DFT results

We ran HSE06+D3 on TlAlTe2 in #122 and found that its calculated E_g (direct) is 2.33 eV, its calculated E_g (with SOC) is 1.67 eV, its crystallographic density D_x is 6.13 g/cm³ and its formation energy with respect to competing phases is 87 meV per atom.
When 4H-Ge is calculated with r²SCAN, the crystallographic density D_x is 5.27 g/cm³, the formation energy with respect to competing phases is 7 meV per atom and the cohesive energy is 3.87 eV/atom. As measured, Ge (Fd-3m) has a density of 5.36 g/cm³ (298 K) and a cohesive energy of 3.9 eV per atom (approximate value).
When BiZnAlS4 in P4/nnc is calculated with r2SCAN+rVV10, the magnetization M is 0.00 Bohr magnetons per atom.
We ran r²SCAN on the (0001) surface of GaCrSe2 in R-3m and found that its work function Φ is 4.01 eV.
When the (211) surface plane of CaCu3Co4O12 in #204 is calculated with r²SCAN, the surface energy is 1.40 J/m2.
When Ga19P7Se13 in #8 is calculated with r²SCAN, the electronic dielectric permittivity ε_el (r2SCAN meta-GGA) is 7.94.
We ran HSE on LiNbO3-type ZnGeO3 in #161 and found that its calculated E_g (direct) is 3.71 eV, its crystallographic density D_x is 6.53 g/cm³ and its formation energy with respect to competing phases is 110 meV per atom.
When AgCu2TaTe4 in #111 (temperature: 300) is calculated with r2SCAN+rVV10, the c-axis κ_lat at 300 K from first-principles Boltzmann transport (r²SCAN) is 2.71 W/(m K).
We ran r2SCAN+U on high-pressure orthorhombic WO2 and found that its cell volume per atom is 10.9 A^3/atom. In the lab, WO2 (P21/c) shows a volume of 11.09 Å³/atom (diffraction).
When Cu11CoIn4S16 in #115 (compare: mixture) is calculated with LDA, the V_0 (LDA) is 17.96 A^3/atom, the E_form calculated within the LDA is -0.408 eV/atom and the largest magnetic moment on any atom from DFT-LDA is 0.00 μB.
We ran HSE on GaAl3Se4 in #156 and found that its magnetization M is 0.00 Bohr magnetons per atom.
When CuZnSe2 in #122 is calculated with r²SCAN, the crystallographic density D_x is 5.56 g/cm³, the formation energy with respect to competing phases is 56 meV per atom, the cohesive energy is 3.08 eV/atom and the DOS at E_F is 0.73 per eV per atom.
We ran r²SCAN on the (111) surface plane of W3Mo in #225 and found that its surface energy is 3.63 J/m2.
We ran r²SCAN on the (100) surface plane of Rb3Ag in #11 and found that its surface energy is 0.08 J/m2.
When Cu3GeTe2 in #194 is calculated with r²SCAN, the magnetization M is 0.00 Bohr magnetons per atom.
We ran r2SCAN+rVV10 on SrSc2Se4 in #10 and found that its formation enthalpy is -2.08 eV/atom.
We ran r2SCAN+U on inverse trirutile V2WO6 and found that its mean free path at which the normalized cumulative κ_ph reaches 0.5 at 300 K in r²SCAN+U BTE calculations is 32.8 nm and its 4-phonon to total scattering rate ratio τ_4ph⁻¹/τ_tot⁻¹ for heat-carrying modes (phonon BTE, r2SCAN+U, 300 K) is 4.9 %.
When Nb7O12F9 in R-3 is calculated with r²SCAN, the spin polarization P of the electric current (P < 0 for minority spin) is 99 %, the min. plasma freq. over all directions is 0.90 eV, the maximum plasma frequency over all directions is 1.09 eV, the bulk resistivity times mean free path, ρ_0λ is 91.8 10⁻¹⁶ Ω m², the best-axis ρλ product is 81.6 10⁻¹⁶ Ω m² and the product of bulk resistivity and mean free path along the least favourable axis is 122.3 10⁻¹⁶ Ω m².
We ran phonons alone in PBEsol, with the spins held in order, at 300 K on D03 Fe3Co in #225 and found that its resistivity due to electron-phonon scattering at 300 K is 5.67 μΩ cm and its phonon-limited electron mean free path at 300 K is 23.4 nm.
We ran Boltzmann equation in the hybrid HSE06 on Cs4FeRuO6 in #5 (temperature: 300) and found that its mean ratio of phonon linewidth to phonon frequency at 300 K from the Boltzmann equation with HSE06 force constants is 7.56 % and its relative coherence contribution to the lattice thermal conductivity at 300 K (BTE, HSE06) is 42.38 %.
When Si2TeS3 in P21 is calculated with HSE, the calculated E_g (direct) is 3.04 eV and the calculated E_g (with SOC) is 2.93 eV.
When LiSr6Mg23 in #225 is calculated with r²SCAN, the crystallographic density D_x is 2.15 g/cm³, the formation energy with respect to competing phases is 26 meV per atom, the cohesive energy is 1.78 eV/atom and the DOS at E_F is 0.49 per eV per atom.
When Cu2B2Se3S in #5 is calculated with HSE, the calculated E_g (direct) is 2.36 eV.
We ran HSE on InP8N14 in Imm2 and found that its calculated band gap E_g is 4.37 eV.